## Ag2Bi in R-3m
PET-OMAD-S (machine-learned potential) results
remark: without LO-TO splitting
top zone-centre optical mode: 153 1/cm

## WS₂ (tungsten disulfide), sheet
PBE results
remark: without LO-TO splitting
top zone-centre optical mode: 426 1/cm

## HfTiO4 in I-4m2
LDA results
remark: without LO-TO splitting
top zone-centre optical mode: 703 1/cm

## ZnMgSeTe in Pmm2, no. 25
PET-OMat-S (machine-learned potential) results
remark: without LO-TO splitting
top zone-centre optical mode: 272 1/cm

## SiGe in Ama2, no. 40, +1.6% strain along [100], no Poisson relaxation
r2SCAN results
remark: without LO-TO splitting
top zone-centre optical mode: 468 1/cm
experiment: Si0.5Ge0.5 (diamond-type random alloy, Fd-3m): highest zone-centre phonon 490 cm⁻¹ (film, 300 K, Raman scattering)

## Mg2SnGeO6 in R3
rigid-ion Morse (force field) results
remark: without LO-TO splitting
top zone-centre optical mode: 805 1/cm

## ZnSnO₂ in P3m1, no. 156
MACE-MPA-0+D3(BJ) (machine-learned potential) results
remark: without LO-TO splitting
top zone-centre optical mode: 554 1/cm

## In₃BiO₆ in R3, no. 146
MACE-MPA-0 (machine-learned potential) results
remark: without LO-TO splitting
top zone-centre optical mode: 543 1/cm

## MgY₂Se₄ in Fd3̄m, no. 227
PBE results
remark: without LO-TO splitting
top zone-centre optical mode: 239 1/cm

## TiMoN2 in C2/m
PBEsol results
remark: without LO-TO splitting
top zone-centre optical mode: 642 1/cm

## VGeSi in I4mm, no. 107
SevenNet-0 (machine-learned potential) results
remark: without LO-TO splitting
top zone-centre optical mode: 293 1/cm

## Zr₂AlLuO₇ in Imma, no. 74
PBEsol results
remark: without LO-TO splitting
top zone-centre optical mode: 891 1/cm

## RhSn in P63/mmc
r2SCAN results
remark: without LO-TO splitting
top zone-centre optical mode: 206 1/cm

## NbAs (niobium arsenide) in P6₃/mmc, no. 194
PBEsol results
remark: without LO-TO splitting
top zone-centre optical mode: 261 1/cm
experiment: NbAs (I41md): highest zone-centre phonon 268 cm⁻¹ (at room temperature, by Raman spectroscopy, on a single crystal)

## Cs₃Cl₂Br in P6̄m2, no. 187
PBE results
remark: without LO-TO splitting
top zone-centre optical mode: 136 1/cm

## HfTiCN in P4/mmm, no. 123, ε_biax = +1.5% in the (001) plane
MACE-MPA-0 (machine-learned potential) results
remark: without LO-TO splitting
top zone-centre optical mode: 560 1/cm

## rock-salt zinc oxide, [110] axis strained uniaxially by +2%
r2SCAN results
remark: without LO-TO splitting
top zone-centre optical mode: 273 1/cm
experiment: ZnO (P63mc): highest zone-centre phonon 552 cm⁻¹ (the silent B1 mode, at 10 K, by inelastic neutron scattering, on a single crystal)

## Mg₂STe in P3m1, no. 156, ε_biax = -2% in the (112̄0) plane
PBEsol results
remark: without LO-TO splitting
top zone-centre optical mode: 353 1/cm

## TaPb₂ScO₆ in Amm2, no. 38, +1% strain along [001], no Poisson relaxation
MACE-MPA-0 (machine-learned potential) results
remark: without LO-TO splitting
top zone-centre optical mode: 707 1/cm
experiment: unstrained TaPb2ScO6 (Fm-3m): highest zone-centre phonon 823 cm⁻¹ (single crystal, Raman scattering)

## indium antimonide-I, ε_biax = +3% in the (001) plane
PET-OMat-S (machine-learned potential) results
remark: without LO-TO splitting
top zone-centre optical mode: 157 1/cm
experiment: unstrained InSb (zincblende, F-43m): highest zone-centre phonon 179.6 cm⁻¹ (300 K, polarized micro-Raman)

## AlGaN₂ in P3m1, no. 156, [0001] axis strained uniaxially by -1%
PBEsol results
remark: without LO-TO splitting
top zone-centre optical mode: 774 1/cm

## SnSi₅C₆ in Pm, no. 6
PET-MAD-S 1.6 (machine-learned potential) results
remark: without LO-TO splitting
top zone-centre optical mode: 891 1/cm

## Al₂PAs in R3m, no. 160, +1.5% strain along [112̄0], no Poisson relaxation
PBE results
remark: without LO-TO splitting
top zone-centre optical mode: 403 1/cm

## RuCo3 in Pm-3m
PBE results
remark: without LO-TO splitting
top zone-centre optical mode: 224 1/cm

## Zn₄MgS₅ in I4̄m2, no. 119
MACE-MPA-0 (machine-learned potential) results
remark: without LO-TO splitting
top zone-centre optical mode: 372 1/cm

## cubic perovskite CsHgF3 in Pm-3m, +2.4% biaxial strain in the (001) plane, other dimensions held
PBEsol results
remark: without LO-TO splitting
top zone-centre optical mode: 348 1/cm

## CoFeF₄ in Cmmm, no. 65
SevenNet-0 (machine-learned potential) results
remark: without LO-TO splitting
top zone-centre optical mode: 454 1/cm

## AlGa₂As₂Sb in Imm2, no. 44, [100] axis strained uniaxially by -2.25%
r2SCAN results
remark: without LO-TO splitting
top zone-centre optical mode: 369 1/cm

## Y2InN3 in Immm
PET-OMAD-S (machine-learned potential) results
remark: without LO-TO splitting
top zone-centre optical mode: 512 1/cm

## InSbS₂ in P6̄m2, no. 187
PBEsol results
remark: without LO-TO splitting
top zone-centre optical mode: 278 1/cm

## Sn₂ZnNi in P3̄m1, no. 164, pressure: 7.5 GPa
PBEsol results
remark: without LO-TO splitting
top zone-centre optical mode: 276 1/cm

## Zn₂HgCd₃S₆ in P3m1, no. 156
Stillinger-Weber (force field) results
remark: without LO-TO splitting
top zone-centre optical mode: 445 1/cm